When InAs (F-43m) is measured, the volume is 27.79 Å³/atom (diffraction). r2SCAN predicts that rock-salt InAs in Fm-3m has a cell volume per atom of 23 Å³ per atom.
In experiments on CaTiO3 (Pnma), the volume is 11.17 Å³/atom (298 K, diffraction). SOGGA predicts that cubic calcium titanium trioxide has a cell volume per atom of 11 Å³ per atom.
PBEsol predicts that cubic CrCo2In in Fm-3m, cubic has a cell volume per atom of 13 Å³ per atom.
r2SCAN gives rhombohedral InBiTe2 in R-3m, rhombohedral a cell volume per atom of 34 Å³ per atom.
PET-OMAD-S (machine-learned potential) gives tetragonal ordered ZnSe0.5S0.5 in P4/nmm, tetragonal (periodic 2/2 multilayer) a cell volume per atom of 17 Å³ per atom.
PET-OMat-S (machine-learned potential) gives rhombohedral Au2NiRhO4 in R-3m, rhombohedral (periodic 1/1 multilayer) a cell volume per atom of 13 Å³ per atom.
MACE-MPA-0+D3(BJ) (machine-learned potential) gives trigonal YLuH2ClI3 in P3m1, trigonal (periodic 1/1 multilayer) a cell volume per atom of 24 Å³ per atom.
When Ag3Sn (Pmmn) is measured, the volume is 18.49 Å³/atom (diffraction). PBEsol gives orthorhombic Ag3Sn in Imm2, orthorhombic a cell volume per atom of 18 Å³ per atom.
PBEsol predicts that tetragonal Cu3FeSe2S2 in P-42m, tetragonal (periodic 2/2 multilayer) has a cell volume per atom of 19 Å³ per atom.
PBEsol predicts that Pb2Sb2O4ICl in Amm2 has a cell volume per atom of 20 Å³ per atom.
r2SCAN gives ZrCuSiP in P4/nmm a cell volume per atom of 15 Å³ per atom.
PBEsol gives rhombohedral Sc4AuCuAgCd in R-3m, rhombohedral (periodic 2/2 multilayer) a cell volume per atom of 19 Å³ per atom.
PBEsol predicts that half-Heusler TmPdSb has a cell volume per atom of 23 Å³ per atom.
PET-MAD-S 1.6 (machine-learned potential) predicts that monoclinic ordered BaLaCuSe1.5S1.5 in Pm, monoclinic (periodic 1/1 multilayer) has a cell volume per atom of 28 Å³ per atom.
PBEsol gives triclinic Zn2SnPbPBi2Sb in P1, triclinic (periodic 2/2 multilayer) a cell volume per atom of 31 Å³ per atom.
PET-OMat-S (machine-learned potential) gives orthorhombic ordered Hf0.5Zr0.5TiIr in Imm2, orthorhombic (periodic 1/1 multilayer) a cell volume per atom of 18 Å³ per atom.
MACE-MPA-0 (machine-learned potential) gives TiNi2SiGe in I4mm (1 + 1 superlattice) a cell volume per atom of 14 Å³ per atom.
HSE06 gives triclinic ordered Hf1.5Zr1.5Pt2Ni in P-1, triclinic (periodic 2/2 multilayer) a cell volume per atom of 18 Å³ per atom.
PBEsol predicts that rhombohedral ordered Hf1.5Zr1.5N in R-3, rhombohedral (periodic 2/2 multilayer) has a cell volume per atom of 17 Å³ per atom.
Experiment gives TaSi2 (P6422) a volume of 14.47 Å³/atom (diffraction). PBEsol gives orthorhombic tantalum disilicide in Pnma, orthorhombic a cell volume per atom of 15 Å³ per atom.
r2SCAN gives orthorhombic ZrTiSi in Pma2, orthorhombic (periodic 2/2 multilayer) a cell volume per atom of 18 Å³ per atom.
PET-OMat-S (machine-learned potential) predicts that YInN in P3m1 (4 + 4 superlattice) has a cell volume per atom of 19 Å³ per atom.
PBEsol gives hexagonal ordered Ti0.75Hf0.25 in P6_3/mmc, hexagonal a cell volume per atom of 18 Å³ per atom.
PET-MAD-S 1.6 (machine-learned potential) predicts that hexagonal Hf3Zr3GeBi2 in P-6, hexagonal (periodic 1/1 multilayer) has a cell volume per atom of 23 Å³ per atom.
EAM (force field) gives L10 NiPt in P4/mmm a cell volume per atom of 13 Å³ per atom.
rMS-RPBEl predicts that hexagonal RbZnAs in P6_3/mmc, hexagonal has a cell volume per atom of 30 Å³ per atom.
PET-OMat-S (machine-learned potential) gives monoclinic CoPdB2 in P2_1/c, monoclinic (periodic 2/2 multilayer) a cell volume per atom of 9 Å³ per atom.
PBEsol predicts that Ti3Sn in Cmcm has a cell volume per atom of 17 Å³ per atom.
r2SCAN predicts that cubic CdCoNiIn in F-43m, cubic (remark: not the ground state; doubtful) has a cell volume per atom of 15 Å³ per atom.
r2SCAN gives orthorhombic ZrHfCrSe in Amm2, orthorhombic (periodic 1/1 multilayer) (remark: doubtful: a missing or small moment may come from starting with too little spin, or none) a cell volume per atom of 18 Å³ per atom.
r2SCAN gives hexagonal MnCoGe in P6_3/mmc, hexagonal (remark: doubtful) a cell volume per atom of 13 Å³ per atom.
PBEsol predicts that rhombohedral SrNi3 in R-3m, rhombohedral has a cell volume per atom of 18 Å³ per atom.